Lattice constant a, by material and method

NaCl-type ThGe. Experiment gives 6.046 Å (diffraction). Calculations give 6.09 Å with r2SCAN meta-GGA.

hexagonal Ni2In. Measurements give 4.179 Å (ε, NiAs (B8) type, 33.3 at.% In), 4.18 Å (B82), 4.19 Å (B8_2) and 4.265 Å (diffraction). Calculations give 4.319 Å with GGA-PBE, 4.245 Å with GGA-PBEsol and 4.268 Å with r2SCAN meta-GGA.

defect chalcopyrite HgAl2S4. Experiment gives 5.488 Å and 5.506 Å (tetragonal, chalcopyrite type). Calculations give 5.508 Å with GGA-PBEsol and 5.58 Å with r2SCAN meta-GGA.

YbAgBi (P63mc). Experiment gives 4.806 Å (powder XRD). Calculations give 4.842 Å with r2SCAN meta-GGA.

B2 ScRu (Pm-3m). In the lab it is 3.203 Å (experimental lattice constant quoted from earlier work). Calculations give 3.188 Å with PBE0, 3.211 Å with GGA-PBE, 3.199 Å with r2SCAN meta-GGA, 3.134 Å with DFT-LDA and 3.186 Å with HSE06 hybrid DFT.

Nd2Fe12P7 (P-6). In the lab it is 9.28 Å (diffraction). Calculations give 9.029 Å with GGA-PBE.

NiAs-type MnSb. Experiment gives 4.128 Å (NiAs type (B8), at about 50 at.% Sb, X-ray diffraction), 4.12 Å (NiAs type), 4.14 Å (NiAs type, 298 K) and 4.13 Å (NiAs type (B8)). Calculations give 4.091 Å with GGA-PBE and 4.15 Å with r2SCAN meta-GGA.

NbGe2 (P6222). Experiment gives 4.96 Å (hexagonal), 4.966 Å (hexagonal, X-ray diffraction), 4.967 Å (CrSi2 type) and 4.943 Å (CrSi2 type). Calculations give 4.938 Å with GGA-PBEsol, 5.003 Å with GGA-PBE and 4.976 Å with r2SCAN meta-GGA.

CaIrSi3 (I4mm). In the lab it is 4.183 Å (tetragonal, noncentrosymmetric CeRhSi3 type, 100 K, synchrotron powder XRD) and 4.196 Å (298 K, powder X-ray diffraction). Calculations give 4.217 Å with GGA-PBE and 4.168 Å with GGA-PBEsol.

spinel CoFe2O4 (Fd-3m). Experiment gives 8.429 Å (spinel), 8.38 Å and 8.39 Å (spinel). Calculations give 8.33 Å with GGA-PBE, 8.516 Å with PBE+U and 8.418 Å with r2SCAN meta-GGA.

ilmenite-type NaNbO3 (R-3). Experiment gives 5.343 Å (time-of-flight powder neutron diffraction) and 5.335 Å (powder, Powder X-ray Rietveld refinement). Calculations give 5.342 Å with r2SCAN meta-GGA, 5.33 Å with GGA-PBEsol and 5.382 Å with GGA-PBE.

tetragonal PbVO3. Measurements give 3.804 Å (300 K, diffraction), 3.8 Å (293 K, diffraction) and 3.798 Å (single crystal, single-crystal X-ray diffraction). Calculations give 3.786 Å with r2SCAN meta-GGA, 3.8 Å with rev-vdW-DF2 and 3.751 Å with GGA-PBEsol.

double perovskite Ba2NaReO6. In the lab it is 8.297 Å (single crystal, single-crystal diffraction). Calculations give 8.291 Å with GGA-PBEsol and 8.388 Å with GGA-PBE.

NaY3SiS7 (P63). Experiment gives 9.766 Å (hexagonal, single crystal). Calculations give 9.934 Å with HSE06 hybrid DFT.

K3ZnH5 (I4/mcm). Experiment gives 7.582 Å (diffraction). Calculations give 7.347 Å with GGA-PBEsol.

InF3 (R-3c). In the lab it is 5.419 Å (VF3 type) and 5.41 Å (diffraction). Calculations give 5.248 Å with r2SCAN meta-GGA, 5.544 Å with GGA-PBE, 5.084 Å with DFT-LDA, 5.622 Å with HSE06 hybrid DFT and 5.406 Å with GGA-PBEsol.